formula	space group	system	functional	remark	result	lab value
MnFe3	P4/mmm	neutral H interstitial, under +1% of biaxial strain in the (001) plane, 32-atom cell, Mn-rich	PBEsol	doubtful	defect formation energy -0.16 eV	-
marcasite-type FeP₂	Pnnm, orthorhombic	(010) surface, thickness t = 11.3 Å	r2SCAN+rVV10	doubtful	electron affinity 5.17 eV	-
tetragonal MnAu₂	I4/mmm, tetragonal	(110) surface, thickness t = 7.1 Å	PBEsol	-	density of states within about 0.2 eV of the Fermi level 0.519 states/eV per atom; spin polarisation near the Fermi level -30.13 %; largest spin moment on one atom 3.889 μB	-
PtCu2	C2/m	(100) surface, 11.9 Å film	PBE	-	density of states within about 0.2 eV of the Fermi level 0.528 states/eV per atom	-
cubic GdTl₃	Pm-3m, cubic	(111) surface, thickness t = 5.5 Å	WC	-	largest spin moment on one atom 6.893 μB	-
gamma-GaSe	R3m, rhombohedral	freestanding sheet, 1 monolayer	PBE+D3(BJ)	-	mean electron mass 0.16 electron masses	-
Cd4SSeTe2	P3m1	neutral Se vacancy, 32-atom cell, from the pure elements	PBE	-	defect formation energy 2.65 eV	-
orthorhombic Ga₂AlPAs₂	Imm2, orthorhombic	(010) surface, thickness t = 5.9 Å	LDA	-	ionization potential 5.52 eV	-
rhombohedral SrAg₄AsSb	R3m, rhombohedral	silicon-for-arsenic substitution, on 1 of 4 sublattice sites	PET-MAD-S 1.6 (machine-learned potential)	-	substitution energy 0.97 eV	-
hexagonal VMoS₂Se₂	P-6m2, hexagonal	neutral antisite molybdenum on the vanadium sublattice, 24-atom simulation cell	PBE+D3(BJ)	-	mean outward shift of the defect site's first shell of neighbours 0.041 Å; largest shift of a host atom 0.041 Å	-
monoclinic HfVMo₂	P2/m, monoclinic	tantalum-for-vanadium substitution, dopant: Ta, 12.5%	RPBE	-	density of states within about 0.4 eV of the Fermi level 1.015 states/eV per atom	-
monoclinic MgAl₄	C2/m, monoclinic	(001) surface, thickness t = 12.5 Å	PBEsol	-	surface energy 1.17 J/m²	-
BiTaNbGe2Sb	Imm2	-	r2SCAN	-	calculated band gap 0.00 eV	-
TiCrN2	P4/mmm	-	LDA	-	density of states within about 0.2 eV of the Fermi level 0.636 states/eV per atom; mean Fermi velocity 3.548 10⁵ m/s; spin polarisation near the Fermi level 33.92 %; largest spin moment on one atom 2.083 μB	-
orthorhombic SnSi₂	Imma, orthorhombic	(110) surface, hydrogen-terminated film, 9.7 Å thick	PBE	-	electron affinity 3.63 eV	-
HfTi3O8	Pm	-	HSE03	-	calculated widest gap near the Fermi level 4.223 eV; calculated gap between filled and empty levels 4.223 eV	-
trigonal TiCrSe₂	P-3m1, trigonal	(11-20) surface, thickness t = 7.1 Å	LDA	-	work function 4.47 eV	-
triclinic Li₈SeS₃O₁₆	P1, triclinic	-	r2SCAN+rVV10	doubtful: it includes the strain energy of another functional's geometry	energy of formation -2.01 eV per atom	-
monoclinic NaSbTe₂	C2/m, monoclinic	-	LDA	-	calculated band gap 0.67 eV	NaSbTe2 (alloy, Fm-3m): band gap 0.47 eV
orthorhombic GeSe₂	Fdd2, orthorhombic	-	PBEsol	-	calculated band gap 1.39 eV	GeSe2 (amorphous): optical gap 2.24 eV (298 K, approximate)
Zn4Sn2SiGeN8	P1	-	PET-OMAD-S+D3(BJ) (machine-learned potential)	-	shear modulus (Hill average) 79.65 GPa; Young's modulus (Hill average) 206.6 GPa; highest zone-centre vibration of the computed cell 817.0 cm⁻¹; energy of mixing from Zn2SnGeN4 and Zn2SnSiN4 in the Pc structure 1.996 meV/atom; Poisson's ratio (Hill average) 0.297; longitudinal speed of sound in a polycrystal 6.636 km/s	-
CuPt-ordered InAlP2	R3m	(11-20) surface, 6.0 Å film	PBE0@PBE	-	ionization potential 6.24 eV	-
B1 PbSe	-	(110) surface, thickness t = 6.5 Å	PBEsol	-	work function 4.42 eV	-
CsFe2SiAs	I4mm	(100) surface, 3.7 Å film	PBEsol	-	calculated band gap 0.00 eV	-
orthorhombic TiNbAl₄	Amm2, orthorhombic	(010) surface, thickness t = 7.8 Å	PBEsol	-	work function 4.31 eV	-
Sn3GeO4	I4mm	sheet, 1 layer	rev-vdW-DF2	-	mean distance to the nearest neighbour 2.152 Å; height between the outermost atoms 2.425 Å; lattice constant a 5.303 Å	-
tetragonal CoNiSi₄	P4/mmm, tetragonal	-	PBE	-	density of states within about 0.2 eV of the Fermi level 0.187 states/eV per atom	-
NiAgCu2	P21/m	(010) surface, 7.9 Å film	PBE	-	work function 4.03 eV	-
silver subfluoride (Ag₂F)	-	neutral fluorine vacancy, 27-atom simulation cell	PBE	-	density of states within about 0.4 eV of the Fermi level 0.152 states/eV per atom	-
NbVSn2O8	Immm	-	SevenNet-0 (machine-learned potential)	doubtful: the cell and its end members may not have kept one structure	energy of mixing from VSn3O8 and Nb3VO8 in the Immm structure -43.17 meV/atom	-
monoclinic In₃Al₂PAs₄	Cm, monoclinic	-	PBEsol+D3(BJ)	doubtful: it includes the strain energy of another functional's geometry	energy of formation -0.21 eV per atom	-
orthorhombic Pb₃Se₂Te	Immm, orthorhombic	(100) surface, thickness t = 6.7 Å	MACE-MPA-0 (machine-learned potential)	-	surface energy 0.40 J/m²	-